Simulation summary

B2 ScAg (Pm-3m)
functional: r2SCANh
energy of formation: -0.26 eV/atom
measured: formation enthalpy -52.5 kJ/mol

SbSeI (Pnma)
functional: PBE+D3
energy of formation: -0.33 eV/atom
measured: formation enthalpy -0.2671 eV/atom (powder, 298 K, electromotive force)